- HgAsP (R3m): PBEsol a 3.396 angstrom, cell length c 21.40 angstrom, ρ 7.143 g cm⁻³, average nearest-neighbor distance 2.705 angstrom, mean separation ⟨d⟩ between mercury and its 12 closest neighbors 3.449 angstrom
- SrO₂ (strontium dioxide) (C2/c): HSE06 average volume per atom 15 Å3/atom [expt.: SrO2 (I4/mmm): volume = 13.76 Å³/atom (diffraction)]
- strontium calcium molybdenum oxide (SrCaMo₂O₈) (I4̄), 1:1 superlattice: r2SCAN (remark: doubtful) directionally averaged hole effective mass (harmonic mean) 2.340 m₀
- HfTiZr₂Ta₄Ge₄ (P4mm), 1:1 superlattice: vdW-DF2 computed Eg 0.0 eV
- La-Co-Ni-Pt compound La₂Co₂NiPt (Pmma), 1:1 superlattice: r2SCAN net magnetic moment μ 0.4 μB per atom
- FeCoNi2 (P4/mmm): PBEsol average volume per atom 11 Å3/atom
- LiSeAsS (Pm): PBEsol strong-absorption onset (α = 10 μm⁻¹) 0.704 eV, refractive index n (λ = 589 nm) 2.258, refractive index n (λ = 193 nm) 2.061, Im(ñ) at 193 nm 1.837
- Ag-Hf-Zr-Pd compound AgHfZrPd (P4mm): HSE06 electronic density of states near the Fermi level (within about 0.4 eV) 0.392 states/eV per atom
- RuSi2 (P4/mmm): LDA reflectivity R(λ = 589 nm) 37.40 %, refractive index n (λ = 589 nm) 3.617, Im(ñ) at 589 nm 1.339, refractive index n (λ = 193 nm) 2.292, Im(ñ) at 193 nm 2.876
- Hf-Ti-Pd-Cu compound Hf₂Ti₂PdCu (Cmmm), 1:1 superlattice: PBEsol average volume per atom 17 Å3/atom
- Ti₂Tc₂NiPdAl₂ (P4̄m2), 2:2 superlattice: PET-OMat-S (machine-learned potential) average volume per atom 14 Å3/atom
- tantalum aluminum silicide (Ta₄Al₃Si₃) (P2/m), 1:1 superlattice: LAK electronic density of states near the Fermi level (within about 0.4 eV) 0.414 states/eV per atom
- nickel palladium platinum silicide (Ni₂PdPtSi₂) (P4mm), 1:1 superlattice: r2SCAN ρ 10.43 g cm⁻³, average nearest-neighbor distance 2.320 angstrom, a 3.544 angstrom, cell length c 6.025 angstrom, mean separation ⟨d⟩ between palladium and its 13 closest neighbors 2.775 angstrom, mean separation ⟨d⟩ between platinum and its 13 closest neighbors 2.773 angstrom
- Cd₂Hg₂SeTe₃ (P3m1), 2:2 superlattice: PBEsol E_form -0.3 eV atom⁻¹
- ScCoBC (Pmm2), 1:1 superlattice: PBEsol average volume per atom 11 Å3/atom
- Mo-Rh compound MoRh (P4/mmm): M11-L electronic density of states near the Fermi level (within about 0.4 eV) 0.661 states/eV per atom
- In₂O (diindium monoxide), nanosheet, bilayer, 0° twist, In atop O: HSE06 computed Eg 0.0 eV
- NaCuMnTeSe (P3m1), 2:2 superlattice: PBEsol E_form -0.4 eV atom⁻¹
- W2Pd4CdAu (R-3m), 2 + 2 superlattice: r2SCAN E_form 0.0 eV atom⁻¹
- ordered Zr₀.₅Ti₀.₅Te (P6̄m2), 4:4 superlattice: r2SCAN reflectivity R(λ = 589 nm) 44.54 %, refractive index n (λ = 589 nm) 3.379, Im(ñ) at 589 nm 2.280, refractive index n (λ = 193 nm) 1.853, Im(ñ) at 193 nm 2.198
- NbSeS (P3m1), 3:3 superlattice: r2SCAN+D3(BJ) bulk modulus K 50 GPa
- NbMoCN (P6̄m2), 4:4 superlattice: TM electronic density of states near the Fermi level (within about 0.4 eV) 0.508 states/eV per atom
- ordered Cr₂As₀.₅P₀.₅ (P4/nmm), 2:2 superlattice: PBEsol (remark: not the ground state) bulk modulus K 162 GPa
- AgAl₂S₃Br (Cm): PET-OMAD-S (machine-learned potential) Voigt–Reuss–Hill shear modulus 16.02 GPa, Hill-averaged Young's modulus 41.61 GPa, highest phonon frequency at q = 0 for the cell used in the calculation 459.2 cm-1, isotropic Poisson ratio (VRH) 0.299, vL (polycrystal) 4.009 km s⁻¹, transverse elastic wave velocity in the polycrystal 2.148 km s⁻¹
- InGa₃PNAs₂ (Pmm2), 1:1 superlattice: HSE06 computed Eg 0.5 eV
- ordered Zn₀.₅Cd₀.₅As₂ (P222₁), 2:2 superlattice: OFR2 E_form -0.1 eV atom⁻¹
- BiNbO₄ (bismuth orthoniobate) (Cmc2₁): WC E_form -2.2 eV atom⁻¹
- VAu2 (Immm): PBEsol electronic density of states near the Fermi level (within about 0.4 eV) 1.034 states/eV per atom, DOS spin polarization near EF 64.42 %, largest local spin magnetic moment μ_spin 1.496 Bohr magnetons
- CaPd₂GeSi (P4/nmm): PBEsol electronic density of states near the Fermi level (within about 0.4 eV) 0.484 states/eV per atom
- WPd4 (I4/m): r2SCAN E_form -0.1 eV atom⁻¹
- La-Cu-Hg compound LaCuHg₂ (Cmcm): HISS average volume per atom 24 Å3/atom
- CsRbHfF₄Br₂ (P2/m), 2:2 superlattice: r2SCAN ρ 4.378 g cm⁻³, average nearest-neighbor distance 2.341 angstrom, a 5.406 angstrom, unit cell dimension b 6.376 angstrom, cell length c 13.95 angstrom, angle β between the conventional lattice vectors a and c 93.05 °